Formula  Symmetry  System  Theory  Result  experiment
Mn3N  Pmma  -  r²SCAN  formation energy per atom -0.35 eV per atom  Mn3N (phase not stated): formation enthalpy = -31.2 kcal/mol (298 K)
ScS2  C2/m  -  r²SCAN  formation energy per atom -1.76 eV per atom  -
Mg2Pd4InSn  R-3m  -  r²SCAN  net spin moment 0.00 μB/atom  -
MgGaBO4  Imma  -  r²SCAN  density ρ 4.85 g/cc; energy relative to competing phases 310 meV atom⁻¹; cohesive energy 5.43 eV per atom  -
Tl6Cd2Br3Cl7  Pm  (10-1) surface  r²SCAN+rVV10  surface energy 0.29 J/m²  -
CaPd2Ga2  P4/nmm  -  r²SCAN  B0 95 GPa  -
ScH2Br  P-6m2  -  r²SCAN  formation energy per atom -1.05 eV per atom  -
Mn3WO6  R-3  -  r²SCAN  maximum on-site magnetic moment 4.04 μB; μ_0M_s 0.00 T; lowest energy among non-FM spin configurations, referenced to FM -33 meV per magnetic atom  Mn3WO6 (Ni3TeO6-type, R3): ordered moment = 4.2 μB (for Mn, 5 K, neutron powder diffraction)